Simulation summary

hybrid DFT (HSE06) run on orthorhombic TaPt2 [#71], under an applied pressure of 6 GPa (remark: without LO-TO splitting) finished: highest phonon wavenumber at q = 0 (without LO–TO splitting) = 182 cm-1
DFT (r2SCAN) run on monoclinic ZnCd3SSe2Te [#8], uniaxial [010] strain of +1% (remark: without LO-TO splitting) finished: highest phonon wavenumber at q = 0 (without LO–TO splitting) = 265 cm-1
DFT (r2SCAN) run on hexagonal tungsten silicide [#180], (10-10) in-plane biaxial strain of +2% (remark: without LO-TO splitting) finished: highest phonon wavenumber at q = 0 (without LO–TO splitting) = 411 cm-1; vs measured: WSi2 (I4/mmm): highest zone-centre phonon = 450 cm⁻¹ (film, Raman scattering)
GFN1-xTB (tight binding) run on rhombohedral Ge3C [#160] (remark: without LO-TO splitting) finished: highest phonon wavenumber at q = 0 (without LO–TO splitting) = 510 cm-1
r2SCAN+D3(BJ) run on monoclinic Hf2GeS4Se2 [#8] (remark: without LO-TO splitting) finished: highest phonon wavenumber at q = 0 (without LO–TO splitting) = 360 cm-1
hybrid DFT (HSE06) run on orthorhombic vanadium disilicide [#70], (100) in-plane biaxial strain of -0.5% (remark: without LO-TO splitting) finished: highest phonon wavenumber at q = 0 (without LO–TO splitting) = 515 cm-1
PET-OMat-S (machine-learned potential) run on rhombohedral ZrNb4VN6 [#146] (remark: without LO-TO splitting) finished: highest phonon wavenumber at q = 0 (without LO–TO splitting) = 651 cm-1
r2SCAN+D3(BJ) run on 2H-tantalum(IV) selenide, uniaxial [1-100] strain of -1.6% (remark: without LO-TO splitting) finished: highest phonon wavenumber at q = 0 (without LO–TO splitting) = 270 cm-1